Simulation summary

Within mTASK, GaCl2Br (space group C2/m) is found to have a calculated band gap Eg of 5.6 eV.
Within Stillinger-Weber (force field), ordered Cd0.2Hg0.8Te (space group R3m) is found to have a lowest zone-centre optic mode frequency (negative when imaginary) of 22.51 cm^-1.
Within MACE-MPA-0 (machine-learned potential), Ir6RuTi (space group P4/mmm) is found to have a stiffness matrix element C44 of 221.2 GPa, a VRH Poisson's ratio of 0.270, a polycrystalline longitudinal sound velocity of 5.742 km/s, an aggregate shear-wave velocity VS of 3.225 km/s and a ΘD (elastic) of 438.9 K.
CaPbTi2O6 (space group P4mm) was studied in GGA-PBEsol (remark: without LO-TO splitting), where its highest phonon wavenumber at q = 0 (without LO–TO splitting) equals 833 cm^-1.
Within GAM, NbLaCa2O6 (space group R3) (-1% equibiaxial strain in (0001)) is found to have a ⟨ε∞⟩ of 4.442, a directionally averaged long-wavelength refractive index of 2.108 and a double refraction (ne − no) of -0.044.
MoCl6 (space group P-31m) (at 2 GPa) was studied in PBEsol+DMFT, where its calculated band gap Eg equals 1.0 eV.
Within optB88-vdW, LaPdGa2Si (space group I4mm) is found to have a density of states within about 0.2 eV of the Fermi energy of 0.365 states/eV per atom.
Within GGA-PBEsol, LaYTa2O8 (space group C2) is found to have a hole effective mass (harmonic mean over directions) of 2.026 m₀, a G_VRH of 68.23 GPa, a VRH Young's modulus of 178.0 GPa, a VRH Poisson's ratio of 0.305 and a polycrystalline longitudinal sound velocity of 5.597 km/s.
cadmium metastannate (space group P21/m) (-1.5% [010] uniaxial strain) was studied in WC, where its calculated band gap Eg equals 0.6 eV. When unstrained CdSnO3 (perovskite) is measured, the band gap is 3.0 eV.
ordered BaAgBiSe2.5S0.5 (space group Pm) was studied in r2SCAN meta-GGA, where its ΔEf equals -1.0 eV atom⁻¹.
WMo2STe3Se2 (space group Cm) (-3% biaxial strain in the (001) plane) was studied in rVV10 (remark: without LO-TO splitting), where its highest phonon wavenumber at q = 0 (without LO–TO splitting) equals 365 cm^-1.
B2 CuTi (space group Pm-3m) was studied in HSE06 hybrid DFT, where its volume equals 14 Å³/atom. In experiments on CuTi (P4/mmm), the volume is 14.08 Å³/atom (diffraction).
MgLi2SiSSe3 (space group Cm) was studied in HSE06 hybrid DFT, where its calculated minimum direct band gap equals 3.580 eV.
Within r2SCAN meta-GGA, NdKSe2 (space group R-3m) is found to have a net magnetic moment μ of 0.8 μ_B/atom.
AlNb2Ti (space group P42/mmc) was studied in r2SCAN+D3(BJ)-ATM+SOC, where its density of states within about 0.2 eV of the Fermi energy equals 1.256 states/eV per atom.
InZrPd2 (space group P4/mmm) was studied in LDA+SOC, where its density of states within about 0.2 eV of the Fermi energy equals 0.620 states/eV per atom and its mean carrier speed at the Fermi energy equals 3.692 10⁵ m/s.
Within TPSS, RbNaCdS2 (space group I-4m2) is found to have a volume of 28 Å³/atom.
Within DFT-LDA, Mg3CuAl3Si2 (space group P-62m) is found to have a volume of 16 Å³/atom.
Within r2SCAN meta-GGA, Au4Si (space group I-42m) is found to have a volume of 18 Å³/atom.
Within r2SCAN meta-GGA, PdBaSiGe2 (space group I4mm) (+3% equibiaxial strain in (100)) is found to have a lowest zone-centre optic mode frequency (negative when imaginary) of 90.96 cm^-1.
AlZr3 (space group Pmmn) was studied in r2SCAN+D3(BJ), where its volume equals 21 Å³/atom. In experiments on AlZr3 (Pm-3m), the volume is 21.18 Å³/atom (diffraction).
Within HSE06 hybrid DFT, In2SMoO8 (space group Cmmm) is found to have a ΔEf of -1.3 eV atom⁻¹.
HfTlKF6 (space group P312) was studied in PET-MAD-S 1.6 (machine-learned potential), where its ΔEf equals -3.4 eV atom⁻¹.
HgSr2P2 (space group I4/mmm) was studied in PET-OMat-S (machine-learned potential), where its bulk modulus K equals 34 GPa.
Within r2SCAN meta-GGA, BaZrAsPO8 (space group Cm) is found to have a lowest zone-centre optic mode frequency (negative when imaginary) of 20.37 cm^-1, a ⟨ε∞⟩ of 2.997 and a directionally averaged long-wavelength refractive index of 1.731.
Y6Ge3Se2S (space group C2/m) (-0.75% equibiaxial strain in (001)) was studied in r2SCAN meta-GGA, where its lowest zone-centre optic mode frequency (negative when imaginary) equals 104.9 cm^-1.
La2BaO4 (space group Fd-3m) was studied in GGA-PBEsol, where its CBM effective mass equals 0.49 m₀.
Within r2SCAN meta-GGA, CsWBr6 (space group R-3m) (+4.5% biaxial strain in the (0001) plane) is found to have a volume of 38 Å³/atom.
kotulskite (PdTe) (space group P63/mmc) was studied in N12 (remark: without LO-TO splitting), where its highest phonon wavenumber at q = 0 (without LO–TO splitting) equals 186 cm^-1.
Within r2SCAN meta-GGA, PbCdCu2S2Se2 (space group C2) is found to have a mean bond length between the Pb site and its 4 nearest neighbours of 2.661 Å.
TaAs (space group I41md) (+1% uniaxial strain along [001]) was studied in SevenNet-0+D3(BJ) (machine-learned potential), where its lowest zone-centre optic mode frequency (negative when imaginary) equals 84.07 cm^-1.
BaAu2GaGe (space group I-4m2) was studied in HSE06 hybrid DFT, where its bulk modulus K equals 62 GPa.